Calculated properties

Crystal & Symmetry & Case & Functional & Remark & Result & experiment \\
\hline
ordered Bi$_2$S$_{1.5}$Te$_{1.5}$ & Cm & - & PBE+D3(BJ) & - & volume per atom 29 Å^3/atom & - \\
cubic LaScO$_3$ & - & - & hybrid DFT (HSE06) & - & theoretical band gap 4.2 eV & LaScO3 (Pnma): band gap 6.0 eV (onset of optical conductivity) \\
AlSb & P4/nmm & - & DFT (r2SCAN) & doubtful: it includes the strain energy of another functional's geometry & heat of formation 0.3 eV/atom & AlSb (sphalerite, F-43m): formation enthalpy -12.44 kcal/mol (298 K, extrapolated from 800 K with constant ΔCp, solid-electrolyte emf) \\
BeCdZnSe$_3$ & P3m1 & - & MACE-MPA-0 (machine-learned potential) & - & heat of formation -0.6 eV/atom & - \\
Mg$_2$CoNb$_2$O$_8$ & C2/c & - & PBE+U & - & magnetization M 0.2 Bohr magnetons per atom & - \\
LiLaV$_3$O$_8$ & P3 & - & DFT (r2SCAN) & - & magnetization M 0.2 Bohr magnetons per atom & - \\
SrAgNiAs$_2$ & I$\bar{4}$m2 & (001) in-plane biaxial strain of +2% & MACE-MPA-0 (machine-learned potential) & - & strain energy 4.039 meV per atom; avg. in-plane stress (+ = tension) 1.526 GPa & - \\
FeCoPdNi & Pmmm & -3% axial strain in the [010] direction & DFT (PBEsol) & - & DOS within ~0.2 eV of E$_F$ 0.735 states/eV per atom; degree of spin polarisation around E$_F$ -61.31 %; max. atomic spin moment m$_s$ 2.898 Bohr magnetons; strain energy 4.805 meV per atom; tension-positive uniaxial stress -4.114 GPa & - \\
MnS & P6$_3$/mmc & 7.5 GPa & DFT (PBEsol) & - & a-axis lattice constant 3.198 Å; cell parameter along the c axis 5.524 Å; density 5.905 g cm⁻³; mean nearest-neighbour distance 2.306 Å; shortest S–neighbor distance in the first coordination shell 2.306 Å; longest S–X distance (X = first-shell neighbor) 2.306 Å & MnS (rock salt, Fm-3m) at ambient pressure: density 4.0546 g/cm³ (298 K, X-ray density) \\
WSeO$_6$ & P4cc & - & DFT (PBEsol) & doubtful: the gap is so narrow that the bands may be crossed or inverted & theoretical band gap 0.1 eV & - \\
ordered Cd$_{0.5}$Zn$_{0.5}$O & Cm & (001) in-plane biaxial strain of +0.75% & DFT (PBE) & - & volume per atom 15 Å^3/atom & - \\
ordered Na$_{0.75}$Li$_{0.25}$S & P$\bar{3}$m1 & (0001) in-plane biaxial strain of +1.2% & DFT (PBEsol) & - & volume per atom 21 Å^3/atom & - \\
In$_7$PAs$_5$Sb & R3m & - & PET-OMAD-S (machine-learned potential) & - & incompressibility 53 GPa & - \\
Ruddlesden-Popper Sr$_2$TiO$_4$ & - & +2% axial strain in the [100] direction & DFT (r2SCAN) & - & strain energy 3.480 meV per atom; tension-positive uniaxial stress 4.178 GPa & - \\
NbTiSiGe & Pm & - & DFT (PBE) & - & heat of formation -0.5 eV/atom & - \\
HfZr2SnO8 & I-4 & - & DFT (PBEsol) & - & a-axis lattice constant 5.065 Å; cell parameter along the c axis 10.43 Å; density 7.542 g cm⁻³; mean nearest-neighbour distance 2.032 Å & - \\
TiZr$_2$HfSi$_4$ & Pmm2 & - & DFT (PBE) & - & density 6.231 g cm⁻³; mean nearest-neighbour distance 2.678 Å; a-axis lattice constant 3.812 Å; lattice constant b 7.565 Å; cell parameter along the c axis 4.817 Å; Hf-site bond length averaged over the 12 nearest neighbours 2.928 Å & - \\
Fe$_2$CoNiB$_4$ & Pm & (100) in-plane biaxial strain of -1% & DFT (PBE) & - & magnetization M 0.2 Bohr magnetons per atom & - \\
Ti2RuAl3 & I-4m2 & +1.2% biaxial strain in the (001) plane & DFT (PBEsol) & - & a-axis lattice constant 4.073 Å; cell parameter along the c axis 22.37 Å; density 4.973 g cm⁻³; mean nearest-neighbour distance 2.663 Å; shortest Al–neighbor distance in the first coordination shell 2.569 Å; longest Al–X distance (X = first-shell neighbor) 2.921 Å & - \\
TaSb$_2$BiO$_{10}$ & Amm2 & - & PET-OMat-S (machine-learned potential) & - & volume per atom 18 Å^3/atom & - \\
t-Te & - & +2% (0001) biaxial strain, out-of-plane dimension fixed & DFT (r2SCAN) & - & strain energy 2.057 meV per atom; avg. in-plane stress (+ = tension) 0.460 GPa & - \\
Ga$_2$AlP$_3$ & I$\bar{4}$m2 & - & DFT (PBEsol) & - & incompressibility 86 GPa & - \\
HfN & P6$_3$/mmc & +1.2% axial strain in the [0001] direction & DFT (PBE) & - & volume per atom 12 Å^3/atom & unstrained HfN (Fm-3m): volume 11.53 Å³/atom (diffraction) \\
BaAl2HfO6 & Imm2 & - & PW91 & - & directionally averaged hole effective mass (harmonic mean) 1.171 m_0 & - \\
scheelite-type HfGeO$_4$ & - & under +6.75% shear between [100] and [001] & DFT (r2SCAN) & - & mean nearest-neighbour distance 1.830 Å; shortest Hf–neighbor distance in the first coordination shell 2.100 Å; longest Hf–X distance (X = first-shell neighbor) 2.346 Å & - \\
CaZnCl$_4$ & - & two-dimensional (2D) nanosheet, ε$_{biax}$ = +0.75% in plane & DFT (PBE) & - & CBM depth below vacuum 3.9 eV & - \\
CuPt-ordered GaP$_{0.5}$As$_{0.5}$ & - & +2.25% (0001) biaxial strain, out-of-plane dimension fixed & DFT (PBE) & without LO-TO splitting & highest Γ-point phonon frequency 326 1/cm & - \\
CsCl-type AlRu & - & - & DFT (PBEsol) & - & volume per atom 13 Å^3/atom & volume 13.39 Å³/atom (diffraction) \\
Ba$_3$Sn$_2$As$_4$ & P2$_1$/c & +2.4% axial strain in the [001] direction & DFT (LDA) & - & volume per atom 32 Å^3/atom & unstrained Ba3Sn2As4 (P21/c): volume 32.65 Å³/atom (diffraction) \\
InAs & - & - & GFN1-xTB (tight binding) & - & volume per atom 28 Å^3/atom & volume 27.79 Å³/atom (diffraction) \\
ZrTe$_2$ & - & two-dimensional (2D) nanosheet, ε$_{biax}$ = +3% in plane & DFT (LDA) & without LO-TO splitting & highest Γ-point phonon frequency 209 1/cm & - \\
Na3AlCSe & No. 46 & (001) in-plane biaxial strain of -1% & DFT (PBEsol) & - & directionally averaged hole effective mass (harmonic mean) 1.629 m_0; strain energy 0.921 meV per atom; avg. in-plane stress (+ = tension) -0.640 GPa & - \\